Computed values

La₂O₆W [P2₁2₁2₁], under uniaxial strain of +2% in the [010] direction by DFT (r2SCAN) -> mean atomic volume 15.0 Å³ per atom [measured: unstrained La2O6W (Pmn21): volume = 15.04 Å³/atom (298 K, diffraction)]
HfFe6Ge6-type LuMn₆Sn₆ by DFT-PBEsol -> mean atomic volume 16.8 Å³ per atom
Fe₃MnN [P4/mmm] by SevenNet-l3i5 (machine-learned potential) -> mean atomic volume 10.4 Å³ per atom
β-FeP₄, biaxial ε∥ = -1.5%, (001) plane by DFT-PBEsol -> mean atomic volume 13.8 Å³ per atom [measured: unstrained FeP4 (C2/c): volume = 14.55 Å³/atom (diffraction)]
AlInSb₂ [P-4m2], biaxial ε∥ = -1.5%, (001) plane by TPSS -> mean atomic volume 32.2 Å³ per atom
O₆RuSnSr₂ [I4/m], under uniaxial strain of +4.5% in the [110] direction by DFT-PBEsol -> mean atomic volume 13.0 Å³ per atom
MoSi₄Ti₂Zr [Pmm2] by DFT-PBE -> mean atomic volume 15.8 Å³ per atom
rock-salt NNb by PET-OMAD-S (machine-learned potential) -> mean atomic volume 10.5 Å³ per atom [measured: volume = 10.52 Å³/atom (diffraction)]